Computed values

UCo4Sn intermetallic [F-43m]
functional: HISS
mean density of states in a window of roughly ±0.4 eV centred on EF: 0.441 states/eV per atom

Ti2W4MnCo intermetallic [P21/m], (2,2) superlattice
functional: vdW-DF2
mean density of states in a window of roughly ±0.4 eV centred on EF: 0.757 states/eV per atom
spin polarization ratio near the Fermi energy: 8.29 %
maximum local spin moment: 0.825 Bohr magnetons

Ti6CN2 [P-31m]
functional: HLE17
mean density of states in a window of roughly ±0.4 eV centred on EF: 0.812 states/eV per atom
spin polarization ratio near the Fermi energy: -18.42 %
maximum local spin moment: 0.332 Bohr magnetons

ZrSnS2TeSe [Pm], (1,1) superlattice
functional: LDA
mean density of states in a window of roughly ±0.4 eV centred on EF: 0.244 states/eV per atom

PdZnO2 [R-3m]
functional: PBEsol
mean density of states in a window of roughly ±0.4 eV centred on EF: 0.623 states/eV per atom

A15 Cr3Si
functional: PBEsol
mean density of states in a window of roughly ±0.4 eV centred on EF: 0.679 states/eV per atom

L12 TiPd3 [Pm-3m]
functional: MS-B86bl
remark: doubtful: the average over energy may be far from the value at the Fermi level itself, and can even change the other way
mean density of states in a window of roughly ±0.4 eV centred on EF: 0.711 states/eV per atom

InSnCu2 [P-3m1], 2 + 2 superlattice
functional: optPBE-vdW
mean density of states in a window of roughly ±0.4 eV centred on EF: 0.353 states/eV per atom

CoPd3 [I4/mmm]
functional: HSE06
mean density of states in a window of roughly ±0.4 eV centred on EF: 0.439 states/eV per atom
spin polarization ratio near the Fermi energy: -38.03 %
maximum local spin moment: 2.690 Bohr magnetons
expt.: CoPd3 (alloy, Fm-3m): ordered moment 2 μB (for Co, neutron diffuse scattering)

Fe6AlCd intermetallic [Pm-3], (1,1) superlattice
functional: LDA
mean density of states in a window of roughly ±0.4 eV centred on EF: 0.835 states/eV per atom
spin polarization ratio near the Fermi energy: -6.10 %
maximum local spin moment: 2.134 Bohr magnetons

SrIrO3 [Cmcm]
functional: r2SCAN
mean density of states in a window of roughly ±0.4 eV centred on EF: 0.325 states/eV per atom
spin polarization ratio near the Fermi energy: -31.82 %
maximum local spin moment: 0.490 Bohr magnetons

rock-salt HgS
functional: r2SCAN
mean density of states in a window of roughly ±0.4 eV centred on EF: 0.395 states/eV per atom